compound  space group  case  experiment  method  remark  result
AsTeF  P6₃mc, hexagonal  -  -  SOGGA  without LO-TO splitting  highest optical phonon frequency at Γ 300 cm⁻¹
L12 trinickel aluminide  -  -1% [001] uniaxial strain  unstrained Ni3Al (cubic Cu3Au type (L1_2), Pm-3m): ordered moment 0.075 μB (for Ni, magnetisation)  WC  -  electronic DOS in a window of about ±0.2 eV centered on the Fermi energy 1.083 states/eV per atom; average vF 2.171 10⁵ m/s; spin polarisation of the electronic states near the Fermi level -16.80 %; highest spin magnetic moment among all atomic sites 0.143 μ_B
Sr2Cu3O5  Cmmm  -  -  PBEsol+DMFT  -  max. long-lived d moment (PM state) 0.344 μ_B; largest instantaneous d-shell magnetic moment 0.907 μ_B; effective mass enhancement 3.127
Zn₄OS₃  P4̄3m, cubic  -  -  DD-PBE0  -  theoretical electronic band gap 2.45 eV
LiTiPdGa  F4̄3m, cubic  -  -  DFT (LDA)  -  enthalpy of formation -0.63 eV per atom
AuPd₂Sn₂Sb  R3̄m, rhombohedral  -  -  DFT-r2SCAN  -  ħω_p (directional average) 5.376 eV; intraband plasma energy for polarisation parallel to the basal plane 5.093 eV; c-axis Drude plasma frequency 5.901 eV; (ρλ)_avg over directions 14.37 10⁻¹⁶ Ω m²; ρ0λ within the basal plane 16.22 10⁻¹⁶ Ω m²; c-axis resistivity scaling figure of merit (ρ0λ) 11.70 10⁻¹⁶ Ω m²
AlGa₂P₂Sb  Cm, monoclinic  -2% (100) biaxial strain  -  DFT-r2SCAN  -  distance from Sb to its farthest first-shell neighbor 2.642 Å
BaCdGa₃  I4̄m2, tetragonal  -  -  DFT-HSE06  -  enthalpy of formation -0.43 eV per atom
BaAuZn₂Sn  I4mm, tetragonal  -  -  LAK  -  electronic DOS in a window of about ±0.2 eV centered on the Fermi energy 0.364 states/eV per atom
WAl₃  Pmm2, orthorhombic  -  -  r2SCAN+D3(BJ)-ATM  -  atomic volume 15.0 Å^3/atom
PbMg₄TeS₂Se₂  Cm, monoclinic  -  -  PBEsol+D3(BJ)  -  theoretical electronic band gap 1.38 eV
Al6P5As  P-4m2  -0.8% uniaxial strain along [001]  -  PET-MAD-S 1.6 (machine-learned potential)  -  atomic volume 20.9 Å^3/atom
Ga2B4As3N3  P3m1  -  -  MACE-MPA-0 (machine-learned potential)  -  enthalpy of formation -0.18 eV per atom
IrCu  R3̄m, rhombohedral  -  -  MACE-MPA-0 (machine-learned potential)  -  bulk modulus B 248 GPa
Pb₂MnO₃  Immm, orthorhombic  -  -  r2SCAN+rVV10  not the ground state  magnetization M 0.59 μB per atom
KC2O2  C2/m  on the lattice of RbC2O2  -  DFT-PBEsol  -  static relative permittivity 8.0
NbTiC₂  Pmmn, orthorhombic  in the unit cell of ZrTiC₂  -  WC  -  electronic DOS in a window of about ±0.2 eV centered on the Fermi energy 0.355 states/eV per atom
La₂Br₄ICl  Amm2, orthorhombic  4 GPa  -  DD-RSH-CAM+SOC  -  theoretical electronic band gap 3.65 eV
BiInSe3  R3m  -  -  r2SCAN+rVV10  -  atomic volume 27.3 Å^3/atom
ZnAlAsS  R3m, rhombohedral  -  -  DFT (LDA)  doubtful: it includes the strain energy of another functional's geometry  enthalpy of formation -0.67 eV per atom
Nb₄CuAg  P4mm, tetragonal  -  -  DFT (LDA)  -  electronic DOS in a window of about ±0.4 eV centered on the Fermi energy 0.819 states/eV per atom
MnPtO3  R-3  -  -  CHGNet 0.3.0 (machine-learned potential)  without LO-TO splitting  highest optical phonon frequency at Γ 537 cm⁻¹
CaB₂SiO₆  R3̄, rhombohedral  -  -  DFT-r2SCAN  -  unit-cell edge length a 4.624 Å; length of lattice vector c 15.32 Å; density ρ 3.263 g/cm3; average nearest-neighbor distance 1.518 Å
Ti₃VC₃N  R3m, rhombohedral  -  -  DFT-PBEsol  -  bulk modulus B 291 GPa